Simulation summary

Compound & Space group & System & Functional & Volume per atom [Å³ per atom] & measured \\
\hline
LiAlAs₂O₇ & C2 & - & PET-OMat-S (machine-learned potential) & 11 & - \\
SrGa₂TiO₆ & P4/mmm & - & r2SCAN meta-GGA & 11 & - \\
rock-salt hafnium(III) nitride & Fm3̄m & - & DFT (PBE) & 12 & volume = 11.53 Å³/atom (diffraction) \\
cubic CaZrO3 & Pm-3m & at 6 GPa & r2SCAN meta-GGA & 13 & CaZrO3 (Pm-3m) at ambient pressure: volume = 12.99 Å³/atom (diffraction) \\
VFeC & P3m1 & -0.8% uniaxial strain along [0001] & MACE-MPA-0 (machine-learned potential) & 10 & - \\
TiAl₃O₆ & R3 & - & DFT (PBEsol) & 9 & - \\
HfTaNb2N4 & Pmm2 & -1% biaxial strain in the (001) plane & PET-OMat-S (machine-learned potential) & 11 & - \\
HfWN₂ & P6̄m2 & uniaxial [0001] strain of +2.4% & CHGNet 0.3.0 (machine-learned potential) & 11 & - \\